{"compound": "Ta2TiN3", "space_group": "P-62c", "method": "PBEsol", "elastic constant C33 [GPa]": 658.4, "elastic constant C44 [GPa]": 177.9, "Poisson's ratio (Hill average)": 0.249, "longitudinal speed of sound in a polycrystal [km/s]": 6.852, "transverse speed of sound in a polycrystal [km/s]": 3.963, "elastic Debye temperature [K]": 591.5}
{"compound": "NaAlAsH", "space_group": "P6_3mc", "method": "PBEsol+D3(BJ)-ATM", "elastic constant C33 [GPa]": 46.35, "elastic constant C44 [GPa]": 25.65, "Poisson's ratio (Hill average)": 0.217, "longitudinal speed of sound in a polycrystal [km/s]": 5.160, "transverse speed of sound in a polycrystal [km/s]": 3.103, "elastic Debye temperature [K]": 393.1}
{"compound": "Y3Zn2Ga", "space_group": "P4/mmm", "method": "HSE06", "elastic constant C33 [GPa]": 94.53, "elastic constant C44 [GPa]": 57.88, "Poisson's ratio (Hill average)": 0.238, "longitudinal speed of sound in a polycrystal [km/s]": 4.557, "transverse speed of sound in a polycrystal [km/s]": 2.671, "elastic Debye temperature [K]": 309.9}
{"compound": "Sn4S3SeTe4", "space_group": "P3m1", "method": "r2SCAN+rVV10", "elastic constant C33 [GPa]": 29.30, "elastic constant C44 [GPa]": 9.66, "Poisson's ratio (Hill average)": 0.292}
{"compound": "Ta4MoW5", "space_group": "P4/mmm", "method": "HSE06", "elastic constant C33 [GPa]": 426.2, "elastic constant C44 [GPa]": 80.53, "Poisson's ratio (Hill average)": 0.358, "longitudinal speed of sound in a polycrystal [km/s]": 4.705, "transverse speed of sound in a polycrystal [km/s]": 2.211, "elastic Debye temperature [K]": 291.0}
{"compound": "WMo2Pt", "space_group": "P42/mmc", "method": "PBEsol", "elastic constant C33 [GPa]": 565.5, "elastic constant C44 [GPa]": 61.80, "Poisson's ratio (Hill average)": 0.346, "longitudinal speed of sound in a polycrystal [km/s]": 5.322, "transverse speed of sound in a polycrystal [km/s]": 2.582, "elastic Debye temperature [K]": 347.8}
{"compound": "quartz (SiO2)", "space_group": "P3_221", "system": "1.5 GPa", "method": "r2SCAN", "elastic constant C33 [GPa]": 120.3, "elastic constant C44 [GPa]": 60.63, "Poisson's ratio (Hill average)": 0.136, "longitudinal speed of sound in a polycrystal [km/s]": 6.197, "transverse speed of sound in a polycrystal [km/s]": 4.023, "elastic Debye temperature [K]": 570.5, "measured": "SiO2 (P3121) at ambient pressure: transverse speed of sound 4.09 km/s (295 K, Voigt-Reuss-Hill average of measured elastic constants); SiO2 (quartz, P3121) at ambient pressure: C33 107 GPa (single crystal, adiabatic), C44 57.1 GPa (single crystal, adiabatic), Poisson's ratio 0.08, longitudinal speed of sound 6.05 km/s (isotropic average); SiO2 (α, P3121) at ambient pressure: Debye temperature 572 K (calorimetric, from low-temperature specific heat)"}
{"compound": "MgCdZnO3", "space_group": "R3m", "method": "PBEsol", "elastic constant C33 [GPa]": 187.6, "elastic constant C44 [GPa]": 20.79, "Poisson's ratio (Hill average)": 0.390, "longitudinal speed of sound in a polycrystal [km/s]": 5.440, "transverse speed of sound in a polycrystal [km/s]": 2.311, "elastic Debye temperature [K]": 329.4}
{"compound": "Ir5ZnAl4", "space_group": "P4/mmm", "method": "PBEsol", "elastic constant C33 [GPa]": 398.0, "elastic constant C44 [GPa]": 138.9, "Poisson's ratio (Hill average)": 0.275, "longitudinal speed of sound in a polycrystal [km/s]": 5.446, "transverse speed of sound in a polycrystal [km/s]": 3.036, "elastic Debye temperature [K]": 424.4}
{"compound": "CuZnAl4", "space_group": "I4_1/amd", "method": "PBEsol", "elastic constant C33 [GPa]": 138.1, "elastic constant C44 [GPa]": 65.28, "Poisson's ratio (Hill average)": 0.255, "longitudinal speed of sound in a polycrystal [km/s]": 6.263, "transverse speed of sound in a polycrystal [km/s]": 3.591, "elastic Debye temperature [K]": 467.6}
{"compound": "Sc3Ag2Zn", "space_group": "P4/mmm", "method": "r2SCAN", "elastic constant C33 [GPa]": 115.6, "elastic constant C44 [GPa]": 55.73, "Poisson's ratio (Hill average)": 0.300, "longitudinal speed of sound in a polycrystal [km/s]": 4.846, "transverse speed of sound in a polycrystal [km/s]": 2.589, "elastic Debye temperature [K]": 320.3}
{"compound": "Ca3As2P", "space_group": "P-62m", "method": "PBEsol", "elastic constant C33 [GPa]": 102.3, "elastic constant C44 [GPa]": 34.72, "Poisson's ratio (Hill average)": 0.242, "longitudinal speed of sound in a polycrystal [km/s]": 5.369, "transverse speed of sound in a polycrystal [km/s]": 3.133, "elastic Debye temperature [K]": 355.2}